Simulation summary

| Crystal | Symmetry | Case | experimental value | Functional | Remark | Result |
|---|---|---|---|---|---|---|
| BC8 carbon | - | - | C (Fd-3m): volume 5.67 Å³/atom (313 K, diffraction) | TPSS | - | average volume per atom 5.6 Å³ per atom |
| SrGa₂ (strontium digallide) | No. 191 | under uniaxial strain of +1.6% in the [11̄00] direction | - | DFT (r2SCAN) | - | average volume per atom 26.1 Å³ per atom |
| WV₃O₈ | No. 65 | - | - | DFT (PBE) | - | average volume per atom 10.5 Å³ per atom |
| AuAlPBr | R3m | - | - | LDA (VWN) | - | electronic density of states near the Fermi level (within about 0.2 eV) 0.292 states/eV per atom; mean Fermi velocity ⟨vF⟩ 4.389 10⁵ m/s |
| ZrSiO₄ (zirconium silicate) | No. 216 | (110) biaxial strain, ε∥ = -1.5%, ε⊥ = 0 | unstrained ZrSiO4 (zircon, tetragonal, I41/amd): highest zone-centre phonon 1008 cm⁻¹ (Raman spectroscopy) | DFT (r2SCAN) | without LO-TO splitting | highest phonon wavenumber at q = 0 (without LO–TO splitting) 1114 1/cm |
| CaZrC₄ | No. 2 | +2.4% (001) biaxial strain | - | DFT (LDA) | - | N(EF) 0.262 states/eV per atom |
| VSe₂ (vanadium diselenide) | - | free-standing 2D crystal | - | DFT (LDA) | - | net magnetization 0.25 Bohr magnetons per atom |
| In₃GaSe₄ | No. 156 | - | - | HSE06@PBE | - | calculated band-gap energy 0.92 eV |
| BaB₆ (barium hexaboride) | No. 221 | +1.5% (111) biaxial strain | - | revPBE+D3(BJ) | without LO-TO splitting | highest phonon wavenumber at q = 0 (without LO–TO splitting) 1124 1/cm |
| HgZn₂Sn₃P₆ | No. 115 | -1% (110) biaxial strain | - | DFT (PBE) | - | strain energy per atom 1.408 meV per atom; mean in-plane stress σ∥ (positive = tensile) -0.931 GPa |
| Fe₇Pt | No. 229 | - | - | DFT (LDA) | - | net magnetization 2.11 Bohr magnetons per atom |
| RuAs₄ | No. 14 | (100) biaxial strain, ε∥ = +2%, ε⊥ = 0 | - | DFT (PBE) | - | strain energy per atom 11.28 meV per atom; mean in-plane stress σ∥ (positive = tensile) 4.543 GPa |